DFT results

## CoNiSi₄ [R3̄m]
DFT (LDA) results
near-Fermi-level density of states (DOS, window half-width ≈ 0.2 eV): 0.181 states/eV per atom

## Ba₂ScTaO₆ [Pmm2], Cl at the O position (Cl_O) (site 1 of 5), 1 out of 24
DFT-PBEsol results
a-axis length: 4.229 Å
unit cell dimension b: 8.244 Å
lattice constant c: 4.075 Å
average bond length at the dopant site (2 nearest neighbors): 2.458 Å
per-atom volume change ΔV/V0: 2.802 %

## TiMo [Cmmm], (010) surface, 4.6 Å film
DFT (LDA) results
near-Fermi-level density of states (DOS, window half-width ≈ 0.2 eV): 1.032 states/eV per atom

## ordered Bi₃SbSe₅.₅S₀.₅, 2D form
DFT-r2SCAN results
electron affinity: 4.91 eV

## lead(II) fluoride [Fm3̄m], O at the F position (O_F), 1 out of 16
DFT-PBE results
calculated largest eigenvalue gap in the neighborhood of the Fermi level: 3.587 eV
calculated energy gap between occupied and unoccupied states: 0.000 eV
observed: undoped PbF2 (cubic, Fm-3m): band gap 5.0 eV

## rocksalt titanium mononitride [Fm3̄m], (001) surface plane, d_slab = 14.7 Å
DFT-PBEsol results
average nearest-neighbor distance: 2.065 Å
slab thickness d between the centres of the outermost atoms: 12.72 Å
minimum distance between any two atoms: 1.979 Å

## rocksalt scandium mononitride [Fm3̄m], (110) surface plane, d_slab = 16.0 Å
DFT-PBE results
remark: doubtful: the gap is so narrow that the bands may be crossed or inverted
calculated bandgap: 0.08 eV
observed: bulk ScN (rock salt, Fm-3m): band gap 1.2 eV (ARPES)

## HfZr2TiN4 [Pmm2], Bi substituting for Zr (site 2 of 2), 25% Bi
DFT-PBE results
a-axis length: 3.253 Å
unit cell dimension b: 4.575 Å
lattice constant c: 6.490 Å
average bond length at the dopant site (6 nearest neighbors): 2.401 Å
per-atom volume change ΔV/V0: 5.375 %

## cubic sodium bismuthide, neutral Bi vacancy (V_Bi), supercell size: 32 atoms
PBE0 results
remark: doubtful: the k-mesh, or the interpolation on it, may be too coarse
calculated largest eigenvalue gap in the neighborhood of the Fermi level: 0.999 eV
calculated energy gap between occupied and unoccupied states: 0.999 eV
observed: Na3Bi (monolayer (single triple layer), (001) oriented, P63/mmc): band gap 0.44 eV (monolayer, film, 5 K, scanning tunnelling spectroscopy)

## Pd₂GaSb, (100) slab, around 7 Å in thickness, indices relative to the ordered structure's axes, outermost Sb exchanged for Pb
DFT-PBE results
calculated bandgap: 0.00 eV

## Cd₂ZnS₂Se [Imm2]
DFT-HSE06 results
calculated bandgap: 2.23 eV

## CuGaOS [P3m1]
DFT-PBEsol results
near-Fermi-level density of states (DOS, window half-width ≈ 0.2 eV): 0.310 states/eV per atom

## thortveitite-type cadmium pyroarsenate [C2/m], (110) surface plane, d_slab = 16.4 Å
r²SCAN+rVV10 results
electron affinity: 5.14 eV

## WMo₂S₆ [Cm], 2D form, number of layers: 1
optB88-vdW results
E_vac − E_VBM: 6.06 eV

## 3R-gallium(II) selenide, 2D form, number of layers: 1
MACE-MPA-0+D3(BJ) (machine-learned potential) results
energy of cleavage: 0.32 J m-2

## gallium antimonide, (101̄0) slab, ≈11 Å thick, Sb → P substitution at the outermost Sb sites
DFT-PBEsol results
E_vac − E_VBM: 4.91 eV

## GaAlInP₃ [P3m1], (112̄0) surface plane, d_slab = 5.9 Å
DFT-PBEsol results
calculated direct gap Eg,dir: 0.641 eV

## ThFe₂CSi [Cmcm], (100) surface plane, d_slab = 3.9 Å
MACE-MPA-0 (machine-learned potential) results
specific surface energy: 1.78 J m-2

## CaC2-I [I4/mmm]
DFT-r2SCAN results
a-axis length: 3.872 Å
lattice constant c: 6.406 Å
crystallographic density Dx: 2.216 g/cm3
average nearest-neighbor distance: 1.695 Å
minimum distance between any two atoms: 1.254 Å
observed: a = 3.88 Å, density 2.22 g/cm³ (tetragonal, 298 K)

## TaNbC2 [R-3m], V substituting for Nb, 1 in 7
DFT-PBEsol results
substitutional energy: 0.54 eV

## CSi2 [Imm2], (100) surface, 4.8 Å film
RPBE results
specific surface energy: 1.72 J m-2

## Ga₃As₂Sb [Imm2], (010) surface plane, d_slab = 12.6 Å
DFT-PBE results
specific surface energy: 0.56 J m-2

## fcc nickel, (111) surface plane, d_slab = 10.0 Å
DFT-PBEsol results
near-Fermi-level density of states (DOS, window half-width ≈ 0.2 eV): 1.746 states/eV per atom
spin polarization around the Fermi energy: -80.71 %
largest local magnetic moment (spin contribution): 0.642 Bohr magnetons

## NiAl₂ [P3̄m1], neutral Ni vacancy (V_Ni), 27-site supercell, μ_Ni at the Ni-rich limit
DFT (LDA) results
remark: doubtful: it includes the strain energy of another functional's geometry
defect formation enthalpy ΔHf: 1.74 eV

## WC-type tantalum mononitride, neutral N vacancy (V_N), 36-site supercell, μ_Ta at the Ta-rich limit
BLYP results
remark: doubtful: it includes the strain energy of another functional's geometry
defect formation enthalpy ΔHf: 2.30 eV

## ordered Ga₀.₅Al₀.₅N [P3m1]
PBE+D3(BJ) results
remark: doubtful: it includes the strain energy of another functional's geometry
E_form: -0.94 eV atom⁻¹

## cobalt, (0001) slab, ≈12 Å thick, Co → Pd substitution at the outermost Co sites
DFT-PBEsol results
vacuum work function: 5.15 eV

## wurtzite cadmium sulphide [P6₃mc]
HSE06@PBE results
calculated direct gap Eg,dir: 2.126 eV
observed: band gap 2.42 eV

## barium disulfide [C2/c]
PET-MAD-S 1.6 (machine-learned potential) results
cell volume per atom: 29.8 Å³/atom
observed: volume 29.04 Å³/atom (diffraction)

## ordered Na₀.₅Li₀.₅NbO₃ [R3], Hg at the Li position (Hg_Li), 1 out of 4
DFT-PBEsol results
remark: doubtful: a missing or small moment may come from starting with too little spin, or none
cell spin magnetic moment: 0.000 Bohr magnetons
largest local magnetic moment (spin contribution): 0.000 Bohr magnetons

## MoReS₂Te₂ [Imm2], In at the Re position (In_Re), 1 out of 4
DFT-r2SCAN results
near-Fermi-level density of states (DOS, window half-width ≈ 0.4 eV): 0.368 states/eV per atom

## LaSi₂NbO₈ [I4̄m2], (100) surface plane, d_slab = 3.4 Å
optB88-vdW results
E_vac − E_VBM: 6.75 eV